First-principles data

Within HSE06, an arsenic-on-tellurium substitution (next to 4 Hg) in Cd2Hg2ZnTe5 (I-4m2) (with 20% arsenic) is found to have a calculated max. energy gap near EF of 0.496 eV and a calculated energy separation between the highest filled and lowest empty states of 0.000 eV.
Within PBEsol, a neutral selenium interstitial in CsKSeF6 (P312) (periodic cell with 27 atoms) is found to have a calculated max. energy gap near EF of 3.187 eV and a calculated energy separation between the highest filled and lowest empty states of 0.157 eV.
Within r²SCAN, melilite-type Be2Y2SiO7 is found to have a calculated max. energy gap near EF of 5.911 eV and a calculated energy separation between the highest filled and lowest empty states of 5.911 eV.
ZrNH (F-43m) was studied in HSE06, where its calculated max. energy gap near EF equals 2.692 eV and its calculated energy separation between the highest filled and lowest empty states equals 2.692 eV.
In the lab, undoped AgInS2 (chalcopyrite, I-42d) shows a band gap of 1.9 eV (direct, at unspecified low temperature, electroreflectance). Within RS-DDH, a tellurium-on-sulfur substitution in chalcopyrite AIS (1/16 substitution) is found to have a calculated max. energy gap near EF of 1.481 eV and a calculated energy separation between the highest filled and lowest empty states of 1.481 eV.
Within HSE06, Fe substituting for Sb in Sb2Se2Te (R-3m) (1 in 14) is found to have a calculated max. energy gap near EF of 0.837 eV, a calculated energy separation between the highest filled and lowest empty states of 0.837 eV, a total spin moment ms of the cell of 5 μ_B and a highest spin magnetic moment among all atomic sites of 3.867 μ_B.
A phosphorus-on-sulfur substitution (site 2 of 7) in Ag4CdGe2S7 (Cc) (1/14 substitution) was studied in HISS, where its calculated max. energy gap near EF equals 1.332 eV, its calculated energy separation between the highest filled and lowest empty states equals 1.332 eV, its total spin moment ms of the cell equals 1 μ_B and its highest spin magnetic moment among all atomic sites equals 0.362 μ_B.
When Sn2TiO4 (P42/mbc) is measured, the optical gap is 1.5 eV (roughly, the onset of the photovoltage, at an unstated temperature, by surface photovoltage spectroscopy, on a powder). Within mBJ, Sn2TiO4 (P4_2/mbc) is found to have a calculated max. energy gap near EF of 1.272 eV and a calculated energy separation between the highest filled and lowest empty states of 1.272 eV.